Simulation summary

## wolframite-type MgWO4 in P2/c
DD-r²SCANH results
theoretical max. energy gap near E<sub>F</sub>: 5.971 eV
theoretical energy gap between occupied and unoccupied states: 5.971 eV
experiment: optical gap = 4.17 eV (at an unstated temperature, by ultraviolet–visible spectroscopy, on a sample made by solid-state reaction)

## ordered Sn<sub>1.5</sub>GeSi<sub>0.5</sub>N<sub>4</sub> in R3m, no. 160
HSE06 results
theoretical max. energy gap near E<sub>F</sub>: 1.940 eV
theoretical energy gap between occupied and unoccupied states: 1.940 eV